DFT results

Compound, Space group, System, Theory, Remark, Result, expt.
rhombohedral PbSnS2, R-3m, "(10-10) surface plane, 7.1 Å thick film", LDA, doubtful: it includes the strain energy of another functional's geometry, surface energy 0.46 J/m2, -
orthorhombic TaW, Cmmm, "(100) surface plane, 6.4 Å thick film", PBEsol, -, density of states within about 0.2 eV of the Fermi level 1.554 states/eV per atom, -
trigonal Li2AlGa2As, P3m1, "(11-20) surface plane, 4.3 Å thick film", PBEsol, -, mean distance to the nearest neighbour 2.569 Å; distance between the film's outermost nuclei 2.738 Å; shortest distance between two atoms 2.505 Å, -
β′-CuZn, -, -, MACE-MPA-0 (machine-learned potential), -, volume 13.0 Å³/atom, volume 12.77 Å³/atom (diffraction)
Ti2Sn2Te3SSe4, -, nanosheet, PBEsol, doubtful: it includes the strain energy of another functional's geometry, formation energy -0.56 eV/atom, -
W3SeS5, -, nanosheet, PBEsol, doubtful: the cell and its end members may not have kept one structure, energy of mixing from WSe2 and WS2 as such sheets 0.009 meV/atom, -
hexagonal germanium dioxide, -, "(0001) surface plane, 5.8 Å thick film", rigid-ion Morse (force field), -, surface energy 2.29 J/m2, -
rhombohedral KO3Br, R3m, -, PBEsol, -, static dielectric constant 6.9, "static permittivity 7.3 (295 K, dielectric measurement at 2 MHz)"
open-framework Si (Si24), Cmcm, "(001) surface, 19.0 Å film, hydrogen-capped", HSE06, -, ionization potential 4.72 eV, -
rhombohedral Ti2CN, R-3m, "(11-20) surface plane, 8.9 Å thick film", LDA, -, surface energy 3.74 J/m2, -
L10 PdPt, -, -, EAM (force field), -, volume 14.7 Å³/atom, -
monoclinic Al2SnSiO7, Cm, -, PBE, -, theoretical band gap 2.88 eV, -
tetragonal InSn, I-4m2, -, PBEsol, -, lattice constant a 5.803 Å; lattice constant c 3.145 Å; density 7.322 g/cm³; mean distance to the nearest neighbour 3.006 Å; mean distance from Sn to its 6 nearest neighbours 3.053 Å, -
ordered Sn0.5Ge0.5Se, -, nanosheet, RPBE, -, theoretical band gap 0.95 eV, -
IrPtGeSi, Pmn21, "(100) surface, 7.2 Å film", PBEsol, -, density of states within about 0.2 eV of the Fermi level 0.506 states/eV per atom, -
WMoN2, P3m1, "(11-20) surface, 8.7 Å film", PBEsol, -, work function 4.24 eV, -